Compound, Symmetry, experimental value, Theory, Atomic volume [Å^3/atom]
tetragonal EuSrCl2F2, P4mm, -, DFT (r2SCAN), 19.6
orthorhombic Pt2PaY, Amm2, -, DFT (r2SCAN), 22.1
orthorhombic PtGdLa, Pnma, -, DFT (r2SCAN), 27.2
KLiSnAs2, I-4m2, -, HSEsol, 24.9
monoclinic CoNiF6, P2_1/c, -, r²SCAN+U, 11.2
monoclinic FeNa2H5, Cm, -, DFT (r2SCAN), 10.0
rhombohedral Ag3AsO4, R3c, Ag3AsO4 (P-43n): volume = 14.31 Å³/atom (diffraction), hybrid DFT (HSE06), 14.8
TlCuFe2Se4, P4122, -, r²SCAN+rVV10, 25.3